## VHfZrNbO8 in No. 82, at a pressure of 4.5 GPa
r2SCAN results
net moment: 0.2 μB per atom

## SnNbGe2 in No. 115
PBE results
energy of formation: 0.5 eV per atom

## Nb2VN3 in Immm, at 1.5 GPa
PBEsol results
density of states within about 0.2 eV of the Fermi level: 0.594 states/eV per atom
spin polarisation near the Fermi level: 17.43 %
largest spin moment on one atom: 0.869 μB

## Si2GeSn in No. 156, uniaxial [11-20] strain of +1.5%
LDA results
energy relative to the unstrained cell: 1.993 meV/atom
uniaxial stress, positive in tension: 1.793 GPa

## YAl2N3 in No. 11
HSE06 results
theoretical smallest direct gap: 2.635 eV

## LiC in No. 194
MACE-MPA-0 (machine-learned potential) results
volume: 13 Å³ per atom
measured: LiC (Immm): volume = 11.99 Å³/atom (diffraction)

## BaAg2Se2 in I4/mmm, -1% biaxial strain in the (001) plane
PBE results
energy relative to the unstrained cell: 1.472 meV/atom
mean in-plane stress, positive in tension: -0.836 GPa

## LuYSc2O6 in No. 44
PBEsol results
hole mass (harmonic mean over directions): 1.070 m_e

## ZrSiC2 in No. 156, ordered, space group P3m1, 38% unlike pairs
PET-OMat-S+D3(BJ) (machine-learned potential) results
volume: 13 Å³ per atom

## Pd, (001) in-plane biaxial strain of -1%
PBEsol results
density: 12.22 g/cm³
mean distance to the nearest neighbour: 2.713 Å
shortest distance from Pd to its first shell of neighbours: 2.713 Å
longest distance from Pd to its first shell of neighbours: 2.747 Å
strain normal to the (001) plane: 1.458 %
measured: unstrained Pd (Fm-3m): density = 12.02 g/cm³ (wrought metal)

## Cs2LiVS4 in Fddd, +2.4% uniaxial strain along [010]
PBEsol results
theoretical smallest direct gap: 1.600 eV

## BaSrZr2O6 in No. 38, (001) in-plane biaxial strain of +2.4%
SevenNet-0 (machine-learned potential) results
energy relative to the unstrained cell: 14.66 meV/atom
mean in-plane stress, positive in tension: 6.255 GPa

## BaAl2TiO6 in No. 155
HSE03 results
theoretical smallest direct gap: 2.712 eV

## H-phase Ti2AlN, (0001) biaxial strain, ε∥ = -2.4%, ε⊥ = 0
r2SCAN results
density of states within about 0.2 eV of the Fermi level: 0.436 states/eV per atom

## Mn5Si3 in No. 193, lattice fixed to that of Nb5Si3
PBEsol results
net moment: 1.8 μB per atom

## S in No. 154
PBE results
lowest optical phonon at the zone centre (negative if imaginary): 57.24 cm⁻¹